| formula | symmetry | theory | volume [Å³ per atom] | lab value |
|---|---|---|---|---|
| tetragonal SrTiIr2Al | I-4m2 | r²SCAN | 19.4 | - |
| tetragonal CuAuZn2 | P4/mmm | r²SCAN | 14.1 | CuAuZn2 (Fm-3m): volume = 14.38 Å³/atom (diffraction) |
| spinel HgCr2Se4 | - | r²SCAN | 22.7 | - |
| La2MgNbO6 | P21/c | r²SCAN | 12.8 | - |
| orthorhombic YNiCu | Pmma | r²SCAN | 17.6 | - |
| tetragonal LaY15Sc4 | P4/mmm | r²SCAN | 32.0 | - |
| C4H11NO2 | P21/c | r2SCAN+rVV10 | 7.4 | volume = 7.95 Å³/atom (200 K, diffraction) |
| tetragonal Y3MnGa12 | P4/mmm | r²SCAN | 18.3 | - |